manganese tetraboride in Immm by WC -> magnetic moment 0.1 Bohr magnetons per atom
Ag1 Co4 Fe1 Ga2 in P4/mmm, on the lattice of FeRh4AgGa2 by DFT-r2SCAN -> magnetic moment 1.1 Bohr magnetons per atom
MnB in Cmcm, +1.6% biaxial strain in the (010) plane by DFT-PBEsol -> magnetic moment 0.8 Bohr magnetons per atom [experimental value: unstrained MnB (Cmcm): saturation moment per atom = 0.77 μB (10 K, vibrating-sample magnetometry)]
Al4 Cu5 Ni1 in P3m1 by r2SCAN+rVV10 -> magnetic moment 0.1 Bohr magnetons per atom
VCo3Se6 in R-3 by EV93 -> magnetic moment 0.2 Bohr magnetons per atom
Co4 In5 Mn1 in P4/mmm by optPBE-vdW -> magnetic moment 0.3 Bohr magnetons per atom
Pt2 S6 Se1 Te1 V2 in P1, spins ferromagnetic by rVV10 -> magnetic moment 0.2 Bohr magnetons per atom
CoC4N2H4Br2 in Cmmm by SCAN+rVV10 -> magnetic moment 0.2 Bohr magnetons per atom
As4 La2 Mn1 Pt3 in P-4m2, spins alternating (100) planes by DFT-PBEsol -> magnetic moment 0.0 Bohr magnetons per atom
Mg1 O3 V1 in Cmcm, +2.4% biaxial strain in the (100) plane, other dimensions held by mBJ -> magnetic moment 0.2 Bohr magnetons per atom
Ce1 Rb1 S2 in R-3m, +4.5% shear strain between [11-20] and [0001] by mTASK -> magnetic moment 0.2 Bohr magnetons per atom
Fe1 Pd1 Sb1 in P4/nmm by rVV10 -> magnetic moment 0.8 Bohr magnetons per atom